Calculated properties

crystal & space group & method & V/N [Å^3/atom] & experiment \\
\hline
(NH4)2PdCl6 & Fm-3m & HSE06+D3 & 13.4 & - \\
hexagonal GaZn$_3$ & P6$_3$/mmc, hexagonal & DFT (PBEsol) & 15.1 & - \\
trigonal BaBNF$_2$ & P321, trigonal & r2SCAN meta-GGA & 15.8 & - \\
hexagonal NbCl$_3$ & P$\bar{6}$2m, hexagonal & rev-vdW-DF2 & 24.8 & - \\
monoclinic Bi$_2$LiSbO$_6$ & P2$_1$/c, monoclinic & r2SCAN meta-GGA & 12.8 & - \\
hexagonal ScCl$_3$ & P6$_3$/mmc, hexagonal & HSE06+D3 & 28.4 & ScCl3 (R-3): volume = 26.11 Å³/atom (293 K, diffraction) \\
monoclinic Ca$_2$SrPN & Cc, monoclinic & r2SCAN meta-GGA & 22.5 & - \\
tetragonal TiOF$_2$ & I4cm, tetragonal & r2SCAN meta-GGA & 13.9 & - \\